Calculated properties

| formula | symmetry | system | method | result | experiment |
|---|---|---|---|---|---|
| AlB3N3As | #25 | - | PBE+D3(BJ) | electron effective mass 0.55 electron masses | - |
| TaNbRu6 | P4/mmm | -1.5% uniaxial strain along [100] | PET-OMat-S (machine-learned potential) | energy relative to the unstrained cell 2.123 meV/atom; uniaxial stress, positive in tension -3.038 GPa | - |
| TiO2-II | - | +1% uniaxial strain along [001], other dimensions held | LDA | theoretical band gap 2.5 eV | TiO2 (Pbcn): band gap = 3.18 eV (powder, nanostructure, valence-loss EELS and UV-VIS diffuse reflectance) |
| intermetallic Ni2HgSn | #164 | - | PBEsol | density 10.78 g/cm³; mean distance to the nearest neighbour 2.601 Å; lattice constant a 5.187 Å; lattice constant c 8.658 Å | - |
| BaAl2SnO6 | R32 | at 6 GPa | PBE | hole mass (harmonic mean over directions) 0.995 m_e | - |
| yttrium tantalum oxide YTaO4 | #14 | - | SevenNet-l3i5 (machine-learned potential) | volume 13 Å³ per atom | YTaO4 (P2/c): volume = 12.25 Å³/atom (diffraction) |
| YOCl | - | 2D sheet, on the lattice of BiOCl | PBEsol | ionization energy 7.5 eV | - |
| intermetallic PtNi2Al3 | #42 | +2.4% uniaxial strain along [100] | PBEsol | volume 13 Å³ per atom | - |
| W4Mo | C2/m | - | PBEsol | shortest distance from Mo to its first shell of neighbours 2.724 Å; longest distance from Mo to its first shell of neighbours 2.737 Å | - |
| HgZn2Sn3P6 | P-4m2 | +1.5% biaxial strain in the (001) plane | PBE | volume 25 Å³ per atom | - |
| intermetallic CoMo | #221 | - | optB88-vdW | density of states within about 0.2 eV of the Fermi level 1.663 states/eV per atom; spin polarisation near the Fermi level -26.02 %; largest spin moment on one atom 1.434 μB | - |
| ordered Si0.5Ge0.5O2 | #4 | - | MACE-MPA-0 (machine-learned potential) | formation energy -2.4 eV per atom | - |